Calculations on Ba3GaAlSn2 in Imm2 with r²SCAN yield a bulk modulus B of 34 GPa.
Calculations on Ag$_2$Sn in Cmcm, no. 63 (on the lattice of Ag2Al) with r²SCAN yield a bulk modulus B of 196 GPa.
Calculations on Cu3N in Pm-3m with PBEsol yield a bulk modulus B of 133 GPa. Experiment gives it a bulk modulus of 114 GPa (powder, synchrotron X-ray diffraction in a diamond anvil cell).
Calculations on SrNiPdGeSi in Pma2, no. 28 with MACE-MPA-0 (machine-learned potential) yield a bulk modulus B of 87 GPa.
With MACE-MPA-0 (machine-learned potential), we obtain for Ta$_4$W$_3$Ru in Fmmm, no. 69 a bulk modulus B of 284 GPa.
Calculations on C$_7$H$_6$N$_4$Te in P$\bar{1}$, no. 2 with rVV10 (remark: doubtful: the cell isn't fully relaxed) yield a bulk modulus B of 13 GPa.
Calculations on SrCoIn in Pnma, no. 62 with HSE06 yield a bulk modulus B of 49 GPa.
Calculations on WPd$_4$ in I4/m, no. 87 with EAM (force field) yield a bulk modulus B of 159 GPa.
Calculations on Ca$_5$Cd$_4$Al in P4/mmm, no. 123 with PBEsol yield a bulk modulus B of 36 GPa.
With PBEsol, we obtain for Mg$_2$In$_2$O$_5$ in P6$_3$/mmc, no. 194 a bulk modulus B of 137 GPa.
With MACE-MPA-0 (machine-learned potential), we obtain for ordered LaCd$_{0.5}$Zn$_{0.5}$PO in P$\bar{4}$m2, no. 115 (on the lattice of La2CdZnAs2O2) a bulk modulus B of 60 GPa.
With SevenNet-l3i5 (machine-learned potential), we obtain for HMnOI in Cmc2$_1$, no. 36 a bulk modulus B of 26 GPa.
Calculations on Ta$_2$Mo$_3$ in I4/mmm, no. 139 with PET-OMat-S (machine-learned potential) yield a bulk modulus B of 231 GPa.
With PET-OMat-S (machine-learned potential), we obtain for elpasolite cesium sodium scandium chloride (on the lattice of Cs2NaTbCl6) a bulk modulus B of 12 GPa.
With MACE-MPA-0 (machine-learned potential), we obtain for Sc2Ag in I4/mmm a bulk modulus B of 54 GPa.
Calculations on V$_3$Hf$_4$Ga in Pmmm, no. 47 with MACE-MPA-0 (machine-learned potential) yield a bulk modulus B of 104 GPa.
With MACE-MPA-0 (machine-learned potential), we obtain for MgLa$_2$CoAu in P4/mmm, no. 123 a bulk modulus B of 43 GPa.
Calculations on NbTiN in P4/nmm, no. 129 (on the lattice of NbCrN) with MACE-MPA-0 (machine-learned potential) yield a bulk modulus B of 397 GPa.
With PBEsol, we obtain for Mn2Cd5Ga in Pbam (on the lattice of Mn2Zn5Ga) a bulk modulus B of 304 GPa.
Calculations on AlAsSe in P2$_1$/m, no. 11 with HSE06+D3 yield a bulk modulus B of 17 GPa.
With PET-OMat-S (machine-learned potential), we obtain for Pb$_4$CdS$_5$ in Immm, no. 71 a bulk modulus B of 54 GPa.
Calculations on Hf$_2$ZrSiSe$_8$ in P$\bar{4}$2m, no. 111 with PBEsol yield a bulk modulus B of 93 GPa.
With PBEsol, we obtain for TaPt$_2$Ni in I4/mmm, no. 139 a bulk modulus B of 282 GPa.
With r²SCAN, we obtain for SrMgPd$_2$Cd in I$\bar{4}$m2, no. 119 a bulk modulus B of 66 GPa.
Calculations on Ni$_2$CuGa in P4/mmm, no. 123 with PET-OMat-S (machine-learned potential) yield a bulk modulus B of 166 GPa.
Calculations on SrAg2GeS3Se in P2 with PET-MAD-S 1.6 (machine-learned potential) yield a bulk modulus B of 41 GPa.
Calculations on La$_3$Au$_2$Sn$_4$ in C2/m, no. 12 with r²SCAN yield a bulk modulus B of 66 GPa.
Calculations on Ru$_8$Ga in I4/mmm, no. 139 (on the lattice of Cu8Ga) with PET-OMat-S (machine-learned potential) yield a bulk modulus B of 523 GPa.
Calculations on Zr3Pd5 in P4/mmm (on the lattice of Ti3Pd5) with r²SCAN yield a bulk modulus B of 284 GPa.
Calculations on CdSnTe2 in P4/mmm (on the lattice of PbSnTe2) with GAM yield a bulk modulus B of 19 GPa.
With MACE-MPA-0 (machine-learned potential), we obtain for Gd$_6$TaO$_{12}$ in R$\bar{3}$, no. 148 a bulk modulus B of 146 GPa.
Calculations on YI3O9 in P21/c with CHGNet 0.3.0 (machine-learned potential) yield a bulk modulus B of 16 GPa.